DFT results

With r2SCAN+rVV10, we obtain for strontium bismuth sulfide (Sr4Bi2S) (space group I4/mmm) a principal component of the electric field gradient at the bismuth site of -27.7 ×10²¹ V/m², a bismuth electric field gradient (EFG) asymmetry parameter of 0.00, a magnitude of the Bi quadrupole coupling constant of 282 MHz, a highest nuclear quadrupole resonance frequency of bismuth of 47.0 MHz, a principal component of the electric field gradient at the sulfur site of 4.62 ×10²¹ V/m² and a sulfur electric field gradient (EFG) asymmetry parameter of 0.00. With r2SCAN+rVV10, we obtain for Tl2CdNpCl8 (space group P2/m) a VB effective density of states at 300 K of 4.6e+19 per cm³, a spacing between the uppermost valence band and the next one of like spin of 0.16 eV and a separation of the valence-band edges of the two spin channels of 0.18 eV. With DFT (r2SCAN), we obtain for Eu2GeO5 (space group C2/c) a hull distance of 24 meV per atom, a cohesive energy per atom of 5.51 eV/atom and a crystallographic density Dx of 6.35 g cm⁻³. With DFT (r2SCAN), we obtain for Sr3NiSn3 intermetallic (space group C2/m) a mean Sr Bader volume of 21.6 Å^3, a mean Ni Bader volume of 22.2 Å^3 and a mean Sn Bader volume of 40.8 Å^3. With r2SCAN+U, we obtain for potassium zinc iron fluoride (K3ZnFe2F9) (space group C2) a mean atomic spin moment of iron including its induced spin density of 4 μB. With DFT (r2SCAN), we obtain for CsNa2Li4B7O14 (space group P-1) an electron effective mass m* of 0.72 m₀. Calculations on NiPS (space group Pmn21) with DFT (r2SCAN) yield a mean atomic volume of 15 Å3/atom. Measurements on NiPS (P213) find a volume of 14.16 Å³/atom (diffraction). With DFT (r2SCAN), we obtain for La12Fe6Sn (space group Im-3) an interstitial electron count per f.u. of 0.38. Calculations on Rb4GeSiO6 (space group Cm) with r2SCAN shifted to the HSE06 gap yield a n∞ of 1.61, a high-frequency dielectric constant ε∞ of 2.58, a RI at 589 nm of 1.62, a birefringence in the long-wavelength limit of 0.045, a birefringence (λ = 589 nm) of 0.048 and an Abbe value of 55. With r2SCAN+rVV10, we obtain for cesium sodium scandium phosphide (Cs2NaScP2) (space group Ibam) a computed smallest valence-to-conduction band separation at the same k-point of 1.86 eV. Calculations on the Mössbauer hyperfine parameters of 119Sn in rhodium tin telluride (Rh3SnTe5) (space group P2/m) with DFT (r2SCAN) yield a Sn isomer shift relative to CaSnO3 or SnO2 of 2.15 mm/s, a Mössbauer quadrupole splitting of tin of -1.54 mm/s, a principal component of the electric field gradient at the tin site of 18.6 ×10²¹ V/m² and a tin electric field gradient (EFG) asymmetry parameter of 0.04. With DFT (r2SCAN), we obtain for Ti6Mn5Ga (space group Immm) a Ti 3d orbital occupancy per atom of 2.9, a centre of gravity of the occupied Ti 3d states with respect to the Fermi energy of -1.71 eV, a Mn 3d orbital occupancy per atom of 5.9, a centre of gravity of the occupied Mn 3d states with respect to the Fermi energy of -2.03 eV, a Ga 4s orbital occupancy per atom of 1.3 and a centre of gravity of the occupied Ga 4s states with respect to the Fermi energy of -7.01 eV. Calculations on Na3Cd3ReO8 (space group R-3m) with DFT (r2SCAN) yield a bandgap (r2SCAN, SOC not included) of 2.01 eV. With DFT (r2SCAN), we obtain for scandium nickel platinum silicide (Sc2Ni3PtSi4) (space group P-4m2) a shortest Ni–Si distance of 2.20 Å, a shortest Pt–Si distance of 2.38 Å and a shortest Sc–Si distance of 2.92 Å. Calculations on calcium magnesium phosphide (CaMg2P2) (space group P-3m1) with DFT (r2SCAN) yield an electron effective mass in the ab plane of 0.31 m₀ and an effective mass of electrons along the crystallographic c axis of 2.2 m₀. Calculations on calcium palladium arsenide (Ca2Pd8As) (space group Amm2) with DFT (r2SCAN) yield an interband imaginary permittivity ε″ at 3 eV of 9.8 and an interband imaginary permittivity ε″ at 5 eV of 4.5. Calculations on thallium magnesium plutonium oxide (Tl2MgPu3O12) (space group C2/m) with DFT (r2SCAN) yield a net magnetic moment μ of 0.0 μB/atom. With DFT (r2SCAN), we obtain for Sc5CuIn4 intermetallic (space group P4/mmm) an average Sc Bader charge of 1.33 e, an average Cu Bader charge of -1.58 e and an average In Bader charge of -1.27 e. Calculations on AcTc2O8I (space group P-3m1) with DFT (r2SCAN) yield a hull distance of 0.0 meV per atom, a cohesive energy per atom of 5.26 eV/atom, a crystallographic density Dx of 3.91 g cm⁻³ and a ΔHf (incl. SOC) of -1.921 eV/atom. Calculations on CaCuGa6 (space group P4/mmm) with DFT (r2SCAN) yield a real part ε1 of the complex permittivity for 633 nm light of -2.1 and an ε″(633 nm) of 28. Calculations on neptunium technetium iridium phosphide (Np2TcIr3P4) (space group P-4m2) with DFT (r2SCAN) yield a worst-axis ρ0λ of 89.1 ×10⁻¹⁶ Ω m². With DFT (r2SCAN), we obtain for Ag2PdAlF6 (space group P-1) a bulk modulus divided by modulus of rigidity of 3.44, a longitudinal elastic wave velocity (vl) of 4.10 km s⁻¹, a speed of sound (transverse waves) of 1.88 km s⁻¹, an average sound velocity of 2.11 km s⁻¹, a θD of 269 K and a minimum lattice thermal conductivity κ_min of 0.80 W/m-K. Calculations on lanthanum scandium zirconium arsenide (La2ScZrAs4) (space group P2/m) with DFT (r2SCAN) yield an elastic constant C46 of 21.6 GPa. With r2SCAN+U shifted to the HSE06 gap, we obtain for magnesium cobalt manganese oxide (MgCoMnO4) (space group P2/m) a direct absorption edge (α = 1 μm⁻¹) of 3.02 eV, a computed absorption onset energy minus bandgap of 0.02 eV, a direct absorption edge (α = 10 μm⁻¹) of 3.05 eV, an α_dir(589 nm) of 0.00 per μm and a η_max of an ideal 0.5 μm thick solar cell (direct transitions only) of 4.4 %.